As measured, Hf2Au (I4/mmm) has a volume of 20.19 Å³/atom (diffraction). We ran r2SCAN meta-GGA on Hf2Au [I4/mmm] and found that its atomic volume is 20.3 Å³/atom.

Experiment gives SrHI (P4/nmm) a volume of 26.91 Å³/atom (diffraction). We ran r2SCAN meta-GGA on SrHI [P4/nmm] and found that its atomic volume is 27.4 Å³/atom.

We ran r2SCAN meta-GGA on KTlF₄ (potassium thallium fluoride) [P4/mmm] and found that its atomic volume is 15.1 Å³/atom.

When InAlSiS4 [I222] is calculated with r2SCAN meta-GGA, the atomic volume is 25.8 Å³/atom.

In experiments on RuSb2 (Pnnm), the volume is 21.05 Å³/atom (diffraction). We ran r²SCAN+rVV10 on marcasite-type RuSb₂ and found that its atomic volume is 21.3 Å³/atom.

When Tl₂GaAlTe₄ (thallium gallium aluminum telluride) [I4̄2m] is calculated with r²SCAN+rVV10, the atomic volume is 30.8 Å³/atom.

When LuIrB4 [Cmmm] is calculated with r2SCAN meta-GGA, the atomic volume is 9.9 Å³/atom.

We ran rev-vdW-DF2 on matlockite-type SrIF and found that its atomic volume is 26.5 Å³/atom.

When CaSnS₃ (calcium tin sulfide) [C2/c] is calculated with r²SCAN+rVV10, the atomic volume is 25.5 Å³/atom.

We ran DFT (PBEsol) on Zr₃Cu₂As₂Te₂ [R3̄m] and found that its atomic volume is 20.2 Å³/atom.

We ran r2SCAN meta-GGA on MnFeP₂ (manganese iron phosphide) [Pmn2₁] and found that its atomic volume is 12.1 Å³/atom.

Measurements on LaPt2 (Fd-3m) find a volume of 19.58 Å³/atom (diffraction). We ran r2SCAN meta-GGA on C15 LaPt₂ [Fd3̄m] and found that its atomic volume is 19.9 Å³/atom.

When cubic TlCdF₃ is calculated with r2SCAN meta-GGA, the atomic volume is 17.1 Å³/atom.

We ran r2SCAN meta-GGA on Ba₄CeO₆ (barium cerium oxide) [R3̄c] and found that its atomic volume is 19.4 Å³/atom.

When Pt₇AuO₁₆ (platinum gold oxide) [P1̄] is calculated with r2SCAN meta-GGA, the atomic volume is 10.9 Å³/atom.

When Ba₂NiCoO₆ (barium nickel cobalt oxide) [C2/m] is calculated with r²SCAN+U, the atomic volume is 13.3 Å³/atom.

When HoInCl₆ (holmium indium chloride) [R3̄] is calculated with r²SCAN+rVV10, the atomic volume is 25.4 Å³/atom.

When YTa6Ru3 [P4/mmm] is calculated with r2SCAN meta-GGA, the atomic volume is 17.4 Å³/atom.

When SrAg2S2 [I41/amd] is calculated with r²SCAN+rVV10, the atomic volume is 23.3 Å³/atom.

When ScHfSb (scandium hafnium antimonide) [Cmcm] is calculated with r²SCAN+rVV10, the atomic volume is 23.6 Å³/atom.

As measured, ZrTe (P-6m2) has a volume of 23.63 Å³/atom (diffraction). We ran DFT (PBE) on ZrTe (zirconium telluride) [P4/nmm] and found that its atomic volume is 25.9 Å³/atom.

We ran r2SCAN meta-GGA on Pb₂Al₂O₅ (lead aluminum oxide) [Ima2] and found that its atomic volume is 12.7 Å³/atom.

When K2Na5O2Cl3 [I4/mmm] is calculated with r2SCAN meta-GGA, the atomic volume is 20.9 Å³/atom.

In experiments on ZrAs (P63/mmc), the volume is 20.16 Å³/atom (diffraction). We ran DFT (PBE) on NaCl-type ZrAs and found that its atomic volume is 20.4 Å³/atom.

We ran DFT (PBEsol) on MgRh₂Ge (magnesium rhodium germanide) [Fm3̄m] and found that its atomic volume is 13.7 Å³/atom.

When Ba₃In₂N₂ (barium indium nitride) [Cmcm] is calculated with r²SCAN+rVV10, the atomic volume is 29.1 Å³/atom.

We ran r²SCAN+rVV10 on Li2PbCl6 [P-31m] and found that its atomic volume is 23.0 Å³/atom.

We ran r2SCAN meta-GGA on LaPdP (lanthanum palladium phosphide) [P6₃/mmc] and found that its atomic volume is 21.1 Å³/atom.

When V3CrB4 [Amm2] is calculated with r2SCAN meta-GGA, the atomic volume is 8.8 Å³/atom.

When PbZrMo₂S₆ (lead zirconium molybdenum sulfide) [P6₃/m] is calculated with r2SCAN meta-GGA, the atomic volume is 21.9 Å³/atom.

We ran r2SCAN meta-GGA on Tl₂CuAlF₆ (thallium copper aluminum fluoride) [Fm3̄m] and found that its atomic volume is 14.1 Å³/atom.

We ran r2SCAN meta-GGA on Rb₂ZnSi₂O₆ [C222₁] and found that its atomic volume is 15.1 Å³/atom.